First-principles data

Cs$_3$NiO$_6$ in #15; HSE; E$_g$^HSE06: 2.49 eV
LuPt$_3$ in #194; GGA-PBE; total magnetic moment per atom: 0.00 μ_B/atom
Cu$_3$LiS$_2$ in #72; r2SCAN+rVV10; atomic volume: 17.5 Å^3/atom
CuFe$_2$O$_4$Tl in #148; r2SCAN+rVV10; total magnetic moment per atom: 0.00 μ_B/atom
LiOH in P4/nmm; optB86b-vdW; atomic volume: 8.9 Å^3/atom; vs measured: volume 9.08 Å³/atom (diffraction)
Hg$_3$O$_8$Re$_2$ in #12, no spin; r2SCAN+rVV10; calculated band gap: 1.48 eV
Cl6 Cu1 Fe1 Tl2 in P2$_1$/c, monoclinic; r2SCAN+U+rVV10; total magnetic moment per atom: 0.30 μ_B/atom
As$_2$Ge in #164; r²SCAN; atomic volume: 19.5 Å^3/atom
Fe$_3$Na$_5$O$_8$ in #12; r2SCAN+U (remark: the magnetic order is undecided); largest site-resolved magnetic moment: 3.97 Bohr magnetons
MnPdTe$_4$ in #12; r2SCAN+rVV10; largest site-resolved magnetic moment: 3.70 Bohr magnetons; μ$_{0M}$: 0.00 T; absolute value of the spin polarization at E$_F$: 0.0 %; energy of the lowest non-ferromagnetic order relative to the ferromagnetic state: -7 meV per magnetic atom
RuB2-type B$_2$Os; r²SCAN; shear modulus μ: 180 GPa; E: 455 GPa; vs measured: Young's modulus 410 GPa (polycrystal, nanoindentation)
F$_6$FrHfRb in #156; DD-r2SCANH with spin-orbit coupling; energy by which the lowest direct gap exceeds the band gap with the DD-r2SCANH functional: 0.03 eV
Ba$_2$CuLiN$_2$ in #136; r²SCAN; total magnetic moment per atom: 0.00 μ_B/atom
Al$_4$La$_3$Mn$_4$ in #139; r²SCAN; atomic volume: 23.1 Å^3/atom
Co$_3$SnY$_2$ in #194; GGA-PBEsol; volumetric mass density: 7.88 g/cc; electronic density of states at the Fermi level N(E$_F$): 0.60 per eV per atom
BaP$_2$Ru$_2$ in #139; r²SCAN; total magnetic moment per atom: 0.00 μ_B/atom
BiSeCl in Pnma; r2SCAN+rVV10; atomic volume: 26.6 Å^3/atom
hexagonal BLiMnO$_3$; GGA-PBE; atomic volume: 10.2 Å^3/atom; vs measured: volume 10.11 Å³/atom (diffraction)
γ-CsI$_3$Pb in #62; r2SCAN+rVV10; atomic volume: 47.0 Å^3/atom; vs measured: volume 47.46 Å³/atom (295 K, diffraction)
AuScSi in #187; GGA-PBE; volumetric mass density: 8.34 g/cc; energy above the convex hull of competing phases: -65 meV per atom; E$_{coh}$: 4.67 eV/atom; electronic density of states at the Fermi level N(E$_F$): 0.21 per eV per atom
B$_5$CHf$_2$Sc in #38; r²SCAN; E$_{form}$: -0.88 eV/atom
MoNiPSi in #62; GGA-PBE; volumetric mass density: 6.69 g/cc; energy above the convex hull of competing phases: 24 meV per atom; E$_{coh}$: 5.35 eV/atom; electronic density of states at the Fermi level N(E$_F$): 0.31 per eV per atom
SiVZr in #129; GGA-PBE; E$_{form}$: -0.76 eV/atom
YPtAs-type AsBaPt in #194; r2SCAN+rVV10; atomic volume: 25.6 Å^3/atom
BaH$_6$Li$_2$Sr in #123; r²SCAN; total magnetic moment per atom: 0.00 μ_B/atom
Co$_2$O$_4$Si in #227; r2SCAN+U; largest site-resolved magnetic moment: 2.62 Bohr magnetons; μ$_{0M}$: 1.03 T; energy of the lowest non-ferromagnetic order relative to the ferromagnetic state: 5.2 meV per magnetic atom; vs measured: Co2O4Si (Pnma): ordered moment 3.87 μB (single crystal, for Co, 2.5 K, Co1 (4a) site, neutron diffraction)
CuGe$_2$IrNd in #129; GGA-PBE; atomic volume: 18.6 Å^3/atom
Cl$_6$K$_2$Pb in #225; r2SCAN+rVV10; atomic volume: 27.9 Å^3/atom
Bi$_4$La$_3$Pd$_3$ in #220; r2SCAN+rVV10; atomic volume: 26.2 Å^3/atom
Te$_3$Zr in #11; r2SCAN+rVV10; atomic volume: 29.5 Å^3/atom; vs measured: volume 28.95 Å³/atom (293 K, diffraction)
Cu$_2$TiW$_2$ in #129; GGA-PBE; atomic volume: 14.6 Å^3/atom
K2GeTeO6 in R3; r2SCAN+rVV10; E$_{form}$: -1.71 eV/atom